## monoclinic Ge<sub>3</sub>Si (space group C2/m), under biaxial strain of -2% in the (001) plane
GGA-PBE results
volume: 22.4 Å³/atom

## GaAlO<sub>3</sub>, 2D sheet
GGA-PBEsol results
remark: without LO-TO splitting
highest zone-center phonon frequency: 795 cm-1

## antiperovskite Cr<sub>3</sub>GaN, uniaxial [111] strain of +3%
GGA-PBE results
volume: 11.3 Å³/atom

## fluorite-type NiSi<sub>2</sub>
GGA-PBEsol results
lowest optical phonon at the zone centre (negative if imaginary): 309.9 cm⁻¹

## K4PtNi (space group R-3m), +2% uniaxial strain along [1-100]
LDA (VWN) results
remark: doubtful
density of states within about 0.2 eV of the Fermi level: 0.671 states/eV per atom
largest spin moment on one atom: 0.142 μB

## orthorhombic BaCaTi<sub>2</sub>O<sub>6</sub> (space group Imm2)
rigid-ion Morse (force field) results
remark: doubtful
volume: 12.2 Å³/atom

## trigonal Ba<sub>2</sub>SrHf<sub>3</sub>O<sub>9</sub> (space group P-3m1)
GGA-PBE results
volume: 14.6 Å³/atom

## rhombohedral Sn<sub>5</sub>S<sub>2</sub>Se<sub>2</sub>Te (space group R-3m), keeping the Ge<sub>5</sub>S<sub>2</sub>Se<sub>2</sub>Te lattice
GGA-PBEsol results
remark: doubtful
density of states within about 0.2 eV of the Fermi level: 0.118 states/eV per atom

## CdHgAsCl (space group P3m1), at 1 GPa
GGA-PBE results
lattice constant a: 4.502 Å
lattice constant c: 6.993 Å
density: 5.729 g/cm³
mean distance to the nearest neighbour: 2.619 Å
shortest distance from Hg to its first shell of neighbours: 2.527 Å
longest distance from Hg to its first shell of neighbours: 2.527 Å

## rhombohedral YAlO<sub>3</sub> (space group R32)
GGA-PBE results
density: 4.668 g/cm³
mean distance to the nearest neighbour: 2.027 Å
lattice constant a: 5.380 Å
lattice constant c: 13.96 Å
mean distance from the Y site to its 6 nearest neighbours: 2.278 Å
measured: YAlO3 (orthorhombic, Pnma): density = 5.35 g/cm³ (single crystal, undoped)

## monoclinic HfTaSi<sub>3</sub>Ge (space group Cm)
r²SCAN results
mean distance from the Ta site to its 10 nearest neighbours: 2.737 Å

## monoclinic GeSiO<sub>4</sub> (space group P2<sub>1</sub>)
DFT-LDA results
hole mass (harmonic mean over directions): 2.463 m_e

## BaHf2O5 (space group C2/m)
GGA-PBEsol results
mean distance from the Hf site to its first shell of neighbours: 2.084 Å

## tetragonal Ba<sub>2</sub>TiMnO<sub>6</sub> (space group P4/mmm)
GGA-PBEsol results
remark: not the ground state
volume: 12.2 Å³/atom

## monoclinic CoNiO<sub>2</sub> (space group P2/m), under biaxial strain of +1.2% in the (001) plane
DFT-LDA results
net magnetic moment: 0.00 μB/atom

## cubic CdGa<sub>2</sub>S<sub>4</sub> (space group Fd-3m)
DFT-LDA results
volume: 19.5 Å³/atom
measured: CdGa2S4 (I-4): volume = 22.37 Å³/atom (diffraction)